crystal & symmetry & theory & average volume per atom [Å3/atom] & experimental value \\
\hline
titanium(II) oxide & P$\bar{6}$2m, #189 & MACE-MPA-0 (machine-learned potential) & 10.3 & TiO (Fm-3m): volume 9.89 Å³/atom (diffraction) \\